Calculated properties

| compound | symmetry | system | observed | functional | remark | result |
|---|---|---|---|---|---|---|
| C10H11NTe | P-1 | at 4 GPa | - | LDA | doubtful | CBM effective mass 2.53 m0 |
| CuS2C2O6F6 | P-1, #2 | -1.5% uniaxial deformation along [010] | - | PBE0 | - | max. atomic spin moment m_s 0.789 Bohr magnetons |
| MgY2 | I4/mmm, #139 | (100) biaxial strain, ε = +0.75% | - | r2SCAN+SOC | - | D(E) averaged from about 0.2 eV below to about 0.2 eV above E_F 1.323 states/eV per atom; mean magnitude of the group velocity on the Fermi surface 2.135 10⁵ m/s; energy difference ΔE with respect to the unstrained lattice 0.721 meV per atom; avg. in-plane stress (+ = tension) 0.465 GPa |
| AuLi2 | Pnma | - | - | SCAN | doubtful: it includes the strain energy of another functional's geometry | formation energy -0.56 eV/atom |
| La2Ni4ZnAl3 | P-4m2, #115 | - | - | PBEsol | - | theoretical band gap E_g 0.00 eV |
| β-GaSe | P63/mmc, #194 | -0.5% uniaxial deformation along [0001] | - | HSE06+D3 | - | mean transverse strain ε_trans -0.018 % |
| AuLi4 | I4/m | - | - | r2SCAN | - | elastic tensor component C33 45.54 GPa; elastic tensor component C44 17.43 GPa; Poisson's ratio ν_H in the Hill approximation 0.324; speed of sound (longitudinal, polycrystalline) 3.139 km s⁻¹; transverse elastic wave velocity in the polycrystal 1.600 km s⁻¹; Debye temperature from elastic constants 211.9 K |
| Co2Pt2Ni3 | C2/m, #12 | - | - | HSE06 | doubtful: it relaxed to a cell whose proportions differ from the given one's by over 8% | lowest zone-center optical phonon frequency (negative if imaginary) -190.0 cm-1 |
| VTa2Si2 | P4/mbm, #127 | - | - | r2SCAN | - | theoretical band gap E_g 0.00 eV |
| KCr2F7 | Cmmm, #65 | - | - | PBEsol | not the ground state | D(E) averaged from about 0.2 eV below to about 0.2 eV above E_F 0.228 states/eV per atom; spin polarisation in the vicinity of the Fermi level 100 %; max. atomic spin moment m_s 2.538 Bohr magnetons |
| Kr | Fm-3m, #225 | at 4 GPa | Kr (solid, Fm-3m) at ambient pressure: refractive index = 1.367 (at 589 nm, 67 K) | BEEF-vdW | - | lowest photon energy hν with α ≥ 10 μm⁻¹ 8.567 eV; power reflection coefficient at 589 nm 4.876 %; optical constant n at 589 nm 1.567; extinction coefficient κ (λ = 589 nm) 0.000; optical constant n at 193 nm 1.718; extinction coefficient κ (λ = 193 nm) 0.000 |
| Hf2FeN | P63/mmc, #194 | in the Hf2GaN lattice | - | PBEsol+SOC | - | magnetic moment 0.28 μB per atom |
| FeS | P-6m2, #187 | at 3 GPa | FeS (hexagonal troilite, P-62c) at ambient pressure: band gap = 0.04 eV | LDA | not the ground state | theoretical band gap E_g 0.00 eV |
| CuAgIn2S3Te | Cm, #8 | - | - | HSE06 | - | theoretical minimum direct band gap 0.893 eV; direction-averaged hole mass m_h (harmonic mean) 0.338 m0 |
| YTiH6 | Fm-3m | - | - | SevenNet-l3i5 (machine-learned potential) | - | speed of sound (longitudinal, polycrystalline) 6.468 km s⁻¹; transverse elastic wave velocity in the polycrystal 3.144 km s⁻¹; Debye temperature from elastic constants 420.4 K |
| Na3TeF | Pm-3m, #221 | - | - | LDA | - | CBM effective mass 0.22 m0 |
| C8H6Te2 | P21/c, #14 | - | - | CHGNet 0.3.0+D3(BJ) (machine-learned potential) | - | volume 13.0 Å3/atom |
| BaB2O3F2 | P31m | on the lattice of PbB2O3F2 | - | rev-vdW-DF2 | - | direction-averaged hole mass m_h (harmonic mean) 1.940 m0 |
| LiAuAl2Se4 | I-42m, #121 | - | - | HSE03 | - | theoretical minimum direct band gap 2.029 eV |
| Nb3Pt2 | P63/mmc | - | - | PBEsol | - | D(E) averaged from about 0.2 eV below to about 0.2 eV above E_F 0.918 states/eV per atom; elastic tensor component C11 188.2 GPa; elastic tensor component C12 188.5 GPa; elastic tensor component C13 170.9 GPa; elastic tensor component C33 300.4 GPa; elastic tensor component C44 80.43 GPa |
| LuCo3CuC | P6/mmm, #191 | - | - | MACE-MPA-0 (machine-learned potential) | - | elastic tensor component C44 62.65 GPa; Poisson's ratio ν_H in the Hill approximation 0.319; speed of sound (longitudinal, polycrystalline) 4.930 km s⁻¹; transverse elastic wave velocity in the polycrystal 2.539 km s⁻¹; Debye temperature from elastic constants 369.8 K |
| Ba2CaSeO6 | Fm-3m, #225 | - | - | PBEsol | - | a-axis length 8.167 angstrom; density ρ 5.971 g/cm^3; mean NN distance 2.081 angstrom |
| TaSn2S6 | R-3, #148 | - | - | MS1 | doubtful: it includes the strain energy of another functional's geometry | formation energy -0.54 eV/atom |
| UPtIn | P-62m | +1.5% biaxial strain in the (10-10) plane | - | SevenNet-l3i5 (machine-learned potential) | - | energy difference ΔE with respect to the unstrained lattice 3.365 meV per atom; avg. in-plane stress (+ = tension) 1.598 GPa |
| InSiTe3 | - | two-dimensional (2D) nanosheet, -1.5% equibiaxial in-plane strain | - | HSEsol | - | ionization potential 5.63 eV |
| AgMnS2 | P63/mmc, #194 | - | - | MACE-MPA-0 (machine-learned potential) | - | volume 18.3 Å3/atom |
| Zr3S | P6322, #182 | - | - | r2SCAN | - | bulk modulus B 116 GPa |
| Fe2NiZnN | P4/mmm, #123 | - | - | AM05 | - | magnetic moment 0.78 μB per atom |
| ZrSeTe | P3m1 | - | - | r2SCAN+rVV10 | - | volume 28.3 Å3/atom |
| Ba5In | P4/mmm | - | - | PBEsol | - | D(E) averaged from about 0.2 eV below to about 0.2 eV above E_F 1.497 states/eV per atom |
| MnPtCu2 | P4/mmm, #123 | at 5 GPa | - | r2SCAN | - | magnetic moment 1.16 μB per atom |
| UFe4Al8 | I4/mmm, #139 | - | - | MACE-MPA-0 (machine-learned potential) | - | formation energy -0.32 eV/atom |